Computed values

According to PBE0@PBE, rhombohedral SrHfC₃N₆ in R3 (sheared by +0.75% between the [0001] and [11̄00] axes) has a theoretical smallest valence-to-conduction band gap at the same k-point of 5.790 eV. According to GW (G₀W₀@PBE), monoclinic ordered Al₀.₂₅Ga₀.₇₅N in Pm has a theoretical smallest valence-to-conduction band gap at the same k-point of 3.352 eV. When Al0.25Ga0.75N (alloy, P63mc) is measured, the band gap is 3.95 eV (film, 106 nm, 300 K, spectroscopic ellipsometry). According to HSE06@PBE, monoclinic ordered Ga₁.₅Al₀.₅O₃ in Cm has a theoretical smallest valence-to-conduction band gap at the same k-point of 4.282 eV. In experiments on Ga1.5Al0.5O3 (alloy, monoclinic beta, C2/m), the band gap is 5.15 eV (film, XPS energy loss onset). According to B3LYP, monoclinic TiSiO₄ in P2 ((100) biaxial strain, ε∥ = +3%, ε⊥ = 0) has a theoretical smallest valence-to-conduction band gap at the same k-point of 5.768 eV. At the PBE0 level, zinc-blende Si₀.₅Sn₀.₅ (+1% uniaxial deformation along [111]) (remark: doubtful: the step to a band edge, which was taken from another method's bands, may not hold here) shows a theoretical smallest valence-to-conduction band gap at the same k-point of 1.796 eV. According to HSE06@PBE, Mg5HgS6 in P3m1 has a theoretical smallest valence-to-conduction band gap at the same k-point of 2.403 eV. According to HSE06@PBE, matlockite-type CaFCl (at a pressure of 5 GPa) has a theoretical smallest valence-to-conduction band gap at the same k-point of 7.177 eV. At the GW (G₀W₀@PBE) level, monoclinic Sn₂GeSiO₈ in Pm (biaxial ε∥ = +1%, (001) plane) shows a theoretical smallest valence-to-conduction band gap at the same k-point of 2.647 eV. According to GLLB-SC, TlGaS2 in I4/mcm (on the lattice of TlGaSe2) has a theoretical smallest valence-to-conduction band gap at the same k-point of 2.232 eV. In experiments on unstrained TlGaS2 (monoclinic, C2/c), the smallest direct gap is 2.62 eV (single crystal, low temperature, exciton peak plus estimated exciton binding energy, exciton absorption). According to HSE06@PBE, trigonal Al₆PAs₃Sb₂ in P3m1 (at a pressure of 4 GPa) has a theoretical smallest valence-to-conduction band gap at the same k-point of 1.170 eV. At the r2SCAN0 level, Cu2InGaO4 in P-3m1 shows a theoretical smallest valence-to-conduction band gap at the same k-point of 3.838 eV. At the PBE+D3(BJ) level, monoclinic indium gallium aluminum nitride (In₂GaAl₃N₆) in Cm (-2.4% uniaxial deformation along [100]) shows a theoretical smallest valence-to-conduction band gap at the same k-point of 1.734 eV. According to DFT (PBE), trigonal Ge₇Si₅ in P3m1 has a theoretical smallest valence-to-conduction band gap at the same k-point of 0.160 eV. At the RPBE level, alpha-Si₃N₄ (biaxial ε∥ = -0.5%, (112̄0) plane) shows a theoretical smallest valence-to-conduction band gap at the same k-point of 4.776 eV. In the lab, unstrained Si3N4 (P31c) shows an optical gap of 5.6 eV (powder, diffuse reflectance edge). At the GFN1-xTB (tight binding) level, GeSi2N4 in Pm (-1.5% biaxial strain in the (010) plane) shows a theoretical smallest valence-to-conduction band gap at the same k-point of 4.552 eV. At the AM05+U level, rhombohedral copper aluminum titanium oxide (CuAlTi₂O₆) in R3 shows a theoretical smallest valence-to-conduction band gap at the same k-point of 2.184 eV.